MgRhZn (space group I4/mmm) by DFT (r2SCAN) → cell length a 3.748 Å, cell parameter along the c axis 13.61 Å, mass density 6.689 g/cm³, average distance from each atom to its closest neighbor 2.583 Å, shortest nearest-neighbor distance 2.536 Å
BaWO4 (space group P21/m), S_O defect (site 2 of 3), 1 in 16 by DFT (r2SCAN) → cell length a 4.496 Å, cell length b 5.639 Å, cell parameter along the c axis 7.687 Å, ⟨d_NN⟩ at the dopant site 2.252 Å, relative change in mean atomic volume 5.014 %
ordered TiMnRhGa0.5Al0.5 (space group P-4m2) by DFT-PBEsol → cell length a 4.202 Å, cell parameter along the c axis 5.946 Å
Au3Ag7In2 (space group P3m1), Pb_Ag defect (site 1 of 7), 1 in 28 by DFT (r2SCAN) (remark: doubtful: the cells may differ in a second way, such as a distortion that only some of them made, so their differences needn't come from the stated change) → cell length a 2.976 Å, cell parameter along the c axis 29.64 Å, average distance from the dopant site to its 12 nearest neighbors 3.247 Å, relative change in mean atomic volume 3.229 %
Ga7P3As4 (space group R3), Hg_Ga defect (site 3 of 3), 1 in 14 by DFT (r2SCAN) → cell length a 10.45 Å, cell parameter along the c axis 9.744 Å, average distance from the dopant site to its 4 nearest neighbors 2.581 Å, relative change in mean atomic volume 1.432 %
YWB4 (space group Pbam) by DFT (r2SCAN) → cell length a 6.033 Å, cell length b 11.65 Å, cell parameter along the c axis 3.619 Å; vs measured: a = 6.037, b = 11.66, c = 3.598 Å (diffraction, on the paper's own axes)
A15 Nb3Ge (space group Pm-3n), Au_Ge defect, 1 in 8 by DFT (r2SCAN) → cell length a 5.154 Å, average distance from the dopant site to its 12 nearest neighbors 2.933 Å, relative change in mean atomic volume 0.605 %
Ca2Pt2GaSn3 (space group Cm) by DFT-PBEsol → cell length a 10.70 Å, cell length b 4.369 Å, cell parameter along the c axis 7.325 Å, mass density 8.691 g/cm³, average distance from each atom to its closest neighbor 2.769 Å, interaxial angle β in the conventional cell 90.38 deg
Cd2HgS2Se (space group I-4m2) by DFT (r2SCAN) → cell length a 4.242 Å, cell parameter along the c axis 17.88 Å
Cu4As4ClF19 (space group P1) by r2SCAN+D3(BJ) (remark: not the ground state) → cell length a 6.898 Å, cell length b 8.110 Å, cell parameter along the c axis 8.164 Å
AuCu (space group P-3m1), Ag_Cu defect, 1 in 18 by DFT (r2SCAN) → cell length a 2.798 Å, cell parameter along the c axis 8.891 Å, average distance from the dopant site to its 12 nearest neighbors 2.806 Å, relative change in mean atomic volume 1.017 %
ordered BaW0.5Mo0.5O4 (space group I-4), N_O defect (next to 1 W), 1 in 16 by hybrid DFT (HSE06) → cell length a 5.654 Å, cell parameter along the c axis 12.81 Å, ⟨d_NN⟩ at the dopant site 1.858 Å, relative change in mean atomic volume 0.834 %
YCrPt6 (space group P4/mmm), Pd_Pt defect (next to 8 Pt and 4 Y), 1 in 24 by DFT (r2SCAN) → cell length a 3.992 Å, cell parameter along the c axis 8.054 Å, average distance from the dopant site to its 12 nearest neighbors 2.890 Å, relative change in mean atomic volume -0.038 %
Nb2V5Mo5 (space group C2/m) by DFT (r2SCAN) → cell length a 13.17 Å, cell length b 4.323 Å, cell parameter along the c axis 7.690 Å
cubic TiAl3, W_Ti defect, 25% W by DFT (r2SCAN) → cell length a 3.941 Å, average distance from the dopant site to its 12 nearest neighbors 2.795 Å, relative change in mean atomic volume -1.116 %
Sr2PdNiAs4 (space group Amm2) by DFT (r2SCAN) → cell length a 4.556 Å, cell length b 4.446 Å, cell parameter along the c axis 16.64 Å, mass density 6.307 g/cm³, average distance from each atom to its closest neighbor 2.649 Å, shortest nearest-neighbor distance 2.378 Å
ordered Mg0.25Cd0.5Zn0.25Te (space group P1), Ag_Mg defect, 1 in 4 by DFT (r2SCAN) → cell length a 6.429 Å, cell length b 7.829 Å, cell parameter along the c axis 11.98 Å, average distance from the dopant site to its 4 nearest neighbors 2.769 Å, relative change in mean atomic volume -0.499 %
MgHg3Zn2S6 (space group Cm), Se_S defect (next to 2 Hg and 2 Zn), 1 in 18 by DFT (r2SCAN) → cell length a 15.01 Å, cell length b 4.016 Å, cell parameter along the c axis 9.615 Å, average distance from the dopant site to its 4 nearest neighbors 2.555 Å, relative change in mean atomic volume 0.794 %
double perovskite La2ZnRhO6 by DFT (r2SCAN) → cell length a 5.585 Å, cell length b 5.671 Å, cell parameter along the c axis 9.613 Å, mass density 7.227 g/cm³, average distance from each atom to its closest neighbor 2.091 Å, interaxial angle β in the conventional cell 125.1 deg; vs measured: a = 5.584 Å (powder, X-ray diffraction, on the paper's own axes)
MoSeTe (space group P63mc) by r2SCAN+D3(BJ) → cell length a 3.418 Å, cell parameter along the c axis 13.50 Å, mass density 7.357 g/cm³, average distance from each atom to its closest neighbor 2.597 Å, mean layer spacing 6.750 Å
Y6Bi5Te (space group C2/m) by DFT (r2SCAN) → cell length a 7.711 Å, cell length b 13.37 Å, cell parameter along the c axis 7.714 Å, mass density 7.556 g/cm³, average distance from each atom to its closest neighbor 3.135 Å, interaxial angle β in the conventional cell 109.4 deg
cinnabar (HgS) (space group P3221), Hf_Hg defect, 1 in 12 by r2SCAN+rVV10 → cell length a 4.020 Å, cell parameter along the c axis 9.870 Å, average distance from the dopant site to its 2 nearest neighbors 2.499 Å, relative change in mean atomic volume 2.057 %
Hf5N4 (space group R-3m), C_N defect (site 2 of 2), 1 in 16 by DFT (r2SCAN) → cell length a 3.196 Å, cell parameter along the c axis 39.42 Å, average distance from the dopant site to its 6 nearest neighbors 2.260 Å, relative change in mean atomic volume 0.440 %
AgCuTl2Cl6 (space group I4/mmm), Pb_Tl defect, 1 in 8 by DFT-PBEsol → cell length a 6.880 Å, cell parameter along the c axis 9.757 Å, average distance from the dopant site to its 12 nearest neighbors 3.303 Å, relative change in mean atomic volume 0.158 %